First-principles data

Task: estimate the RS-DDH result for a neutral selenium monovacancy (site 1 of 2) in W3MoSe2Te6 in P3m1 (36-atom cell).
Answer: theoretical largest energy gap near the Fermi level 0.535 eV and theoretical gap between the highest occupied and lowest unoccupied levels 0.535 eV

Task: estimate the HSE06 result for copper incorporated on the zinc sublattice (next to 4 S) in Mg2Zn2S3Se in R3m (1 in 8).
Answer: theoretical largest energy gap near the Fermi level 2.060 eV, theoretical gap between the highest occupied and lowest unoccupied levels 0.910 eV, total magnetization of the cell 1 Bohr magnetons and largest local magnetic moment (spin contribution) 0.538 Bohr magnetons

Task: estimate the PBEsol+D3(BJ) result for Sn substituting for Al (site 3 of 4) in Ga2Al4P5As in Cm (1 in 12).
Answer: theoretical largest energy gap near the Fermi level 1.331 eV and theoretical gap between the highest occupied and lowest unoccupied levels 0.000 eV

Q: What does r2SCAN+rVV10 give for niobium incorporated on the vanadium sublattice (4-fold site) in Sc2VO5 in I-4 (1 in 5)?
A: The theoretical largest energy gap near the Fermi level is 1.836 eV and the theoretical gap between the highest occupied and lowest unoccupied levels is 0.156 eV.

Q: What does SCAN+rVV10 give for magnesium incorporated on the lithium sublattice (site 3 of 3) in trilithium tantalate in P2/c (1 in 12)?
A: The theoretical largest energy gap near the Fermi level is 4.313 eV and the theoretical gap between the highest occupied and lowest unoccupied levels is 0.000 eV.
In the lab, undoped Li3TaO4 (alloy, Fm-3m) shows a band gap of 4.65 eV.

Task: estimate the HSE06 result for tellurium incorporated on the bromine sublattice in CsGeBiBr6 in P312 (1 in 18).
Answer: theoretical largest energy gap near the Fermi level 1.838 eV, theoretical gap between the highest occupied and lowest unoccupied levels 1.361 eV, total magnetization of the cell 1 Bohr magnetons and largest local magnetic moment (spin contribution) 0.556 Bohr magnetons

Q: What does r2SCAN+rVV10 give for niobium incorporated on the zirconium sublattice (site 3 of 6) in Zr6O11 in Pmm2 (8.33% Nb)?
A: The theoretical largest energy gap near the Fermi level is 2.366 eV and the theoretical gap between the highest occupied and lowest unoccupied levels is 0.295 eV.

Q: What does HSE06 give for PdGeS3 in C2/m?
A: The theoretical largest energy gap near the Fermi level is 2.220 eV and the theoretical gap between the highest occupied and lowest unoccupied levels is 2.220 eV.

Task: estimate the PBE0 result for magnesium orthovanadate in Cmce.
Answer: theoretical largest energy gap near the Fermi level 5.740 eV and theoretical gap between the highest occupied and lowest unoccupied levels 5.740 eV
As measured, it has an optical gap of 3.85 eV (fundamental absorption boundary, optical absorption).

Task: estimate the sX-LDA result for a neutral Zn vacancy (site 1 of 4) in Hg2Zn4S3Se3 in P1 (24-atom cell) (remark: doubtful: a hybrid seldom loses a moment, so this one has probably kept a false state from its start).
Answer: theoretical largest energy gap near the Fermi level 1.500 eV, theoretical gap between the highest occupied and lowest unoccupied levels 0.000 eV, total magnetization of the cell 0.000 Bohr magnetons and largest local magnetic moment (spin contribution) 0.011 Bohr magnetons

Task: estimate the HSE06 result for Rb2MgMnF6 in Fm-3m.
Answer: theoretical largest energy gap near the Fermi level 5.897 eV, theoretical gap between the highest occupied and lowest unoccupied levels 5.897 eV and largest local magnetic moment (spin contribution) 4.476 Bohr magnetons

Task: estimate the RS-DDH result for oxygen incorporated on the sulfur sublattice (site 4 of 4) in K4PdP2S8 in P-1 (1 in 16).
Answer: theoretical largest energy gap near the Fermi level 3.599 eV and theoretical gap between the highest occupied and lowest unoccupied levels 3.599 eV

Q: What does HSE06 give for Pt substituting for Mg in rock-salt MgSe in Fm-3m (1 in 16)?
A: The theoretical largest energy gap near the Fermi level is 1.667 eV and the theoretical gap between the highest occupied and lowest unoccupied levels is 1.667 eV.
Experiment gives undoped MgSe (zinc blende, F-43m) a band gap of 4.05 eV (300 K).

Q: What does DD-RSH-CAM give for silver incorporated on the zinc sublattice (site 3 of 5) in MgZn5O6 in Pm (1 in 10) (remark: doubtful: the run may have ended in a false, metastable or unconverged electronic or spin state)?
A: The theoretical largest energy gap near the Fermi level is 1.053 eV and the theoretical gap between the highest occupied and lowest unoccupied levels is 0.000 eV.

Task: estimate the r2SCAN+D3(BJ)-ATM result for Li2CaBr4 in C2/m.
Answer: theoretical largest energy gap near the Fermi level 5.391 eV and theoretical gap between the highest occupied and lowest unoccupied levels 5.391 eV

Task: estimate the DD-RSH-CAM result for antimony incorporated on the silicon sublattice (site 4 of 4) in silicon(IV) oxide in C2 (5% Sb) (remark: doubtful).
Answer: theoretical largest energy gap near the Fermi level 5.716 eV
As measured, undoped SiO2 (quartz, P3121) has a band gap of 9.0 eV (approximate).